DFT results

DFT-PBEsol predicts that Sr2AlTaO6 (P4/mmm) has a cell parameter a of 3.927 Å, a c of 7.809 Å, a ρ of 6.608 g/cm³ and an avg. NN distance rNN of 2.082 Å. MACE-MPA-0 (machine-learned potential) predicts that ordered Sc₀.₅In₀.₅N (R3̄m, rhombohedral) (+2% biaxial strain parallel to (101̄0), zero out-of-plane strain) has a lowest optical phonon frequency at Γ (imaginary shown as negative) of 74.32 cm^-1. revPBE gives scheelite ZrGeO₄ a mean atomic volume of 11.0 Å³/atom. In the lab, it shows a volume of 10.41 Å³/atom (diffraction). DFT-r2SCAN gives AlBNSb (P3m1, trigonal) a mean atomic volume of 14.5 Å³/atom. PBE+D3 gives RbAsF₆ (R3̄, rhombohedral) (-1.6% uniaxial strain parallel to [0001]) (remark: doubtful: this method may have relaxed the cell to another structure than the given one) a mh* (harmonic average over directions) of 4.133 m₀, an energy relative to the unstrained structure of 0.448 meV/atom and a uniaxial stress (tension positive) of -0.541 GPa. MACE-MPA-0 (machine-learned potential) gives iron gallium telluride (FeGa₂Te₄) (P4̄2m, tetragonal) (+2% biaxial strain parallel to (001), zero out-of-plane strain) an energy relative to the unstrained structure of 5.690 meV/atom and an avg. in-plane stress (+ = tension) of 1.390 GPa. DFT-PBE gives ZrTiN2 (P4/mmm) a ρ of 6.299 g/cm³, an avg. NN distance rNN of 2.142 Å, a cell parameter a of 3.154 Å, a c of 13.29 Å and a mean distance d_avg of the 6 nearest atoms from the Zr site of 2.255 Å. WC gives a sheet of SnBiSbTe₄ (in-plane strain: +3%, biaxial) an EA of 4.80 eV. B3LYP gives CdCl2-type CoCl₂ (R3̄m, rhombohedral) a maximum local spin moment of 2.646 μ_B. Experimentally, it has an ordered moment of 3.1 μB (rhombohedral, for Co, neutron diffraction). PBE+D3(BJ) predicts that ordered MoS₁.₅Se₀.₅ (P2₁/m, monoclinic) (+1.5% uniaxial strain parallel to [010]) has a mh* (harmonic average over directions) of 0.763 m₀, an energy relative to the unstrained structure of 2.312 meV/atom and a uniaxial stress (tension positive) of 2.882 GPa. DFT-HSE06 gives strontium lanthanum indium oxide (SrLaInO₄) (I4mm, tetragonal) a computed band gap of 4.37 eV. SCAN gives the La-Tl compound LaTl₃ (Pm3̄m, cubic) (in the unit cell of LaIn₃) a mean density of states in a window of roughly ±0.2 eV centred on EF of 0.488 states/eV per atom. DFT-PBEsol predicts that wurtzite GaP (P6₃mc, hexagonal) (+1.5% uniaxial strain parallel to [11̄00]) has a lowest optical phonon frequency at Γ (imaginary shown as negative) of 73.26 cm^-1. r²SCAN+rVV10 predicts that copper zinc oxide (CuZnO₂) (P4mm, tetragonal) has a mean atomic volume of 11.4 Å³/atom. PET-OMat-S+D3(BJ) (machine-learned potential) predicts that ordered SnS₀.₅Se₁.₅ (P3̄m1, trigonal) (+1% isotropic strain within the (0001) plane) has an energy relative to the unstrained structure of 2.017 meV/atom and an avg. in-plane stress (+ = tension) of 1.250 GPa. DFT-PBE predicts that RbBa₄Sb₃O (I4/mcm, tetragonal) has a mean atomic volume of 38.0 Å³/atom.